Formula, Symmetry, System, Functional, Remark, Result, lab value
AuPd23Sb12Te12, No. 146, -, r2SCAN meta-GGA, -, magnetic moment 0.00 μB per atom, -
Fe4Co5, I4/mmm, -, r2SCAN+rVV10, -, calculated band gap 0.00 eV, -
Co8Sn, I4/mmm, -, r2SCAN meta-GGA, -, density 9.19 g/cm³; energy above competing phases 96 meV/atom; cohesive energy 4.47 eV/atom; states at Fermi level 0.53 per eV per atom, -
silver subfluoride (Ag2F), No. 164, -, rev-vdW-DF2, -, formation energy -0.74 eV per atom, formation enthalpy = -211 kJ/mol (298.15 K)
Zr6Pb2O, P4/mnc, -, r2SCAN meta-GGA, -, density 8.79 g/cm³; energy above competing phases 124 meV/atom; cohesive energy 5.51 eV/atom; states at Fermi level 0.56 per eV per atom, -
Zr5Ge2Sb2, Cmce, interstitial O, r2SCAN meta-GGA, -, binding energy of one added O atom 2.72 eV; volume that one added O atom takes up 2.1 Å³; change of the cell's net moment with one O atom added 0.00 μB, -
Pt2Au, P-3m1, -, r2SCAN meta-GGA, -, density 20.36 g/cm³; energy above competing phases 38 meV/atom; cohesive energy 4.89 eV/atom; states at Fermi level 1.17 per eV per atom, -
CaO6SrTi2, No. 26, (010) surface plane, r2SCAN meta-GGA, -, surface energy 1.08 J/m², -
AsGePZn, No. 24, -, r2SCAN meta-GGA, -, density 4.78 g/cm³; energy above competing phases 7 meV/atom; cohesive energy 3.15 eV/atom, -
AuInLa, No. 189, neutral vacancy on the La sublattice (VLa), r2SCAN meta-GGA, -, change of the net moment by a vacancy 0.00 μB, -
Th3P4-type Nd3Te4, -, -, r2SCAN meta-GGA, -, volume 31.2 Å³ per atom, volume = 29.95 Å³/atom (diffraction)
Be8Ge4MoP16Si3, No. 82, -, r2SCAN meta-GGA, -, density 3.11 g/cm³; energy above competing phases 71 meV/atom; cohesive energy 4.08 eV/atom, -
O6TaTi2, No. 12, -, r2SCAN+U, -, largest atomic moment 0.34 μB; magnetisation 0.00 T; lead of parallel spins over the best other order -2 meV per magnetic atom, -
Cu6Ni, No. 166, (10-17) surface plane, r2SCAN meta-GGA, "on (10−17), with the saddle 0.49 eV below the gas", barrier to splitting gaseous H2 in r2SCAN 0 eV, -
Ga2GeSe, No. 115, -, r2SCAN+rVV10, -, volume 23.5 Å³ per atom, -
MoSSe, No. 164, -, HSE06 hybrid DFT, -, calculated least direct gap 2.04 eV; calculated band gap with spin-orbit coupling 1.23 eV, "MoSSe (P3m1): band gap = 1.96 eV (film, 1 layer, 13 K, scanning tunnelling spectroscopy)"
LaPO4, P21/c, -, r2SCAN+rVV10, -, volume 12.7 Å³ per atom, volume = 12.74 Å³/atom (diffraction)
Sc6As5Se, C2/m, (131) surface, r2SCAN meta-GGA, -, work function 3.83 eV, -
GeSeS, I212121, -, r2SCAN meta-GGA, -, density 3.87 g/cm³; energy above competing phases 10 meV/atom; cohesive energy 3.46 eV/atom, GeSeS (α): density = 4 g/cm³
In3La5Mg, No. 193, -, r2SCAN meta-GGA, -, magnetic moment 0.00 μB per atom, -
As4Ta5, No. 87, (210) surface plane, r2SCAN meta-GGA, -, surface energy 1.35 J/m², -
Ti3MnB4, Pmmm, -, r2SCAN meta-GGA, -, bulk modulus 219 GPa, -
B82-AlZr2, -, (10-10) surface plane, r2SCAN meta-GGA, -, work function 3.52 eV, -
GaGeSr, No. 194, (10-13) surface plane, r2SCAN meta-GGA, -, work function 3.40 eV, -